Calculated properties

With HSE06, we obtain for K₃Mg₂BiO₆ (#12) a calculated smallest direct gap of 3.871 eV.
With HSE06, we obtain for zircon-type LuPO4 (I41/amd) (at 8 GPa) a calculated smallest direct gap of 8.410 eV. Experimentally, LuPO4 (I41/amd) at ambient pressure has an optical gap of 8.6 eV (host exciton creation energy).
With B1WC, we obtain for Ga₄AlP₄Sb (#44) a calculated smallest direct gap of 1.544 eV.
Calculations on CsAgPdO₂ (#12) (same cell size and shape as CsKPdO₂) with mBEEF (remark: doubtful: the gap is so narrow that the bands may be crossed or inverted) yield a calculated smallest direct gap of 0.118 eV.
With HSE06, we obtain for Mg₃ZnO₄ (#6) a calculated smallest direct gap of 4.304 eV.
With HSE06, we obtain for GaAl₆BN₈ (#115) ((001) in-plane biaxial strain of +2%, no out-of-plane cell relaxation) a calculated smallest direct gap of 4.332 eV.
Calculations on Sc₂GaN₃ (#47) with HSE06 yield a calculated smallest direct gap of 1.693 eV.
Calculations on CdTa₂O₆ (#12) with HSE06 yield a calculated smallest direct gap of 5.459 eV and a hole effective mass (harmonic mean over directions) of 1.151 m0.